{"formula": "spinel cobalt rhodium oxide", "xc": "r²SCAN", "maximum spin magnetic moment on a single atom [μ_B]": 2.580, "observed": "ordered moment = 3.11 μB (for Co, at 4 K, by neutron diffraction, on a powder)"}
{"formula": "MnN₂O₆", "sg": "Pa-3, #205", "xc": "PBEsol", "maximum spin magnetic moment on a single atom [μ_B]": 4.170}
{"formula": "monoclinic MnS₄Sb₂", "sg": "C2/m, #12", "case": "-1.5% equibiaxial strain in (001)", "xc": "r²SCAN", "maximum spin magnetic moment on a single atom [μ_B]": 4.378}
{"formula": "CrGdO₆Te", "sg": "P-31c, #163", "xc": "PBE+U", "maximum spin magnetic moment on a single atom [μ_B]": 6.840}
{"formula": "Ca2LuNi3O7", "sg": "Pmmm", "xc": "PBE+U", "maximum spin magnetic moment on a single atom [μ_B]": 1.640}
{"formula": "Cs3Mg2NiF9", "sg": "P63/mmc", "xc": "r²SCAN", "maximum spin magnetic moment on a single atom [μ_B]": 1.790}
{"formula": "Mn₂NaO₆Y", "sg": "Pmn2₁, #31", "xc": "r²SCAN", "maximum spin magnetic moment on a single atom [μ_B]": 2.870}
{"formula": "Rb2MnV4O13", "sg": "I4mm", "xc": "PBE+U", "maximum spin magnetic moment on a single atom [μ_B]": 2.740}
{"formula": "AgCrGeO₄", "sg": "P6₂22, #180", "xc": "r²SCAN", "maximum spin magnetic moment on a single atom [μ_B]": 2.870}
{"formula": "LiFeHf2O6", "sg": "Amm2", "xc": "LAK", "remark": "not the ground state", "maximum spin magnetic moment on a single atom [μ_B]": 4.071}
{"formula": "BiCo₃Cr₂O₈", "sg": "R-3m, #166", "xc": "r²SCAN", "maximum spin magnetic moment on a single atom [μ_B]": 2.660}
{"formula": "O₁₀P₂SrV₂", "sg": "Fdd2, #43", "xc": "PBE+U", "maximum spin magnetic moment on a single atom [μ_B]": 1.090, "observed": "ordered moment = 0.9 μB (powder, for V, 1.8 K, saturation magnetization per V)"}
{"formula": "Ag5CrO4", "sg": "Pmn21", "xc": "r²SCAN", "maximum spin magnetic moment on a single atom [μ_B]": 1.790}
{"formula": "HfVO4", "sg": "Pc", "case": "-3% biaxial strain in the (001) plane", "xc": "HSE06", "maximum spin magnetic moment on a single atom [μ_B]": 0.992}
{"formula": "Bi₂MnS₄", "case": "two-dimensional (2D) nanosheet", "xc": "revTPSS", "maximum spin magnetic moment on a single atom [μ_B]": 4.274}
{"formula": "CdCr₃O₇", "sg": "R-3, #148", "xc": "PBE+U", "maximum spin magnetic moment on a single atom [μ_B]": 2.240}